Computed values

| Crystal | Symmetry | System | Theory | Remark | Result | experiment |
|---|---|---|---|---|---|---|
| ordered Sb0.5P1.5Ga | #119 | - | DFT (PBEsol) | - | density of states within about 0.2 eV of the Fermi level 0.432 states/eV per atom | - |
| CoFe2Ni | #123 | - | DFT (PBE) | - | volume 11.5 Å³ per atom | - |
| NiO | R-3m | -1.5% biaxial strain in the (0001) plane | AM05 | - | net magnetic moment 0.00 μB per atom | - |
| MnO4V | #65 | - | DFT (PBE) | - | lattice constant a 6.354 Å; lattice constant b 6.437 Å; lattice constant c 2.862 Å; density 4.820 g/cm³; mean distance to the nearest neighbour 1.908 Å; shortest distance from V to its first shell of neighbours 1.912 Å | - |
| Mo2Re2S10W | - | ultrathin sheet, +1.2% biaxial strain in its plane | DFT (PBE) | - | ionization potential 4.81 eV | - |
| TlLiOS | P4/nmm | - | vdW-DF-cx | without LO-TO splitting | highest zone-center phonon frequency 500 cm⁻¹ | - |
| Mn6N2PtRu | #123 | +1.5% biaxial strain in the (001) plane | MACE-MPA-0 (machine-learned potential) | - | volume 11.4 Å³ per atom | - |
| Li3N | #191 | -0.5% biaxial strain in the (0001) plane | DFT (PBEsol) | - | lowest optical phonon at the zone centre (negative if imaginary) -104.8 cm⁻¹ | - |
| Rb2KFeF6 | Fm-3m | - | revPBE | - | volume 19.4 Å³ per atom | volume 17.44 Å³/atom (293 K, diffraction) |
| ordered In0.5Al0.5N | #156 | +1.6% biaxial strain in the (0001) plane | DFT (PBEsol) | - | energy relative to the unstrained cell 6.239 meV/atom; mean in-plane stress, positive in tension 4.790 GPa | - |
| MgO2Sn | #105 | - | DFT (r2SCAN) | doubtful | lattice constant c 9.482 Å | - |
| Co3GeRuSi3 | #146 | - | DFT (PBE) | - | lattice constant a 6.421 Å; lattice constant c 8.024 Å; density 7.561 g/cm³; mean distance to the nearest neighbour 2.347 Å | - |
| BiClSe | #62 | at 1.5 GPa | DFT (PBE) | - | volume 30.8 Å³ per atom | - |
| open-framework Si (Si24) | #63 | - | modified Tersoff (force field) | doubtful: it relaxed to a cell whose proportions differ from the given one's by over 8% | energy relative to the diamond structure 153.5 meV/atom | - |
| cubic perovskite KSnI3 | Pm-3m | at 4 GPa | DFT (r2SCAN) | doubtful: the k-mesh, or the interpolation on it, may be too coarse; without LO-TO splitting | highest zone-center phonon frequency 117 cm⁻¹ | - |
| As2Pd2Sr | #139 | at 8 GPa | DFT (r2SCAN) | - | volume 18.5 Å³ per atom | - |